Computed values

compound & space group & system & functional & atomic volume [Å³/atom] & observed \\
\hline
Li$_{2}$Si$_{2}$O$_{5}$ & Ccc2, no. 37 & +3% biaxial strain in the (001) plane & rigid-ion Morse (force field) & 12.1 & unstrained Li2Si2O5 (Ccc2): volume 11.23 Å³/atom (293 K, diffraction) \\
Pb2ZrTiO6 & Pmm2 & +1% biaxial strain in the (001) plane & DFT (PBEsol) & 13.7 & - \\
TaNbBi$_{2}$ & Imm2, no. 44 & - & DFT (PBE) & 23.2 & - \\
Pb$_{2}$SnSe$_{3}$ & P$\bar{3}$m1, no. 164 & - & SevenNet-0 (machine-learned potential) & 29.3 & - \\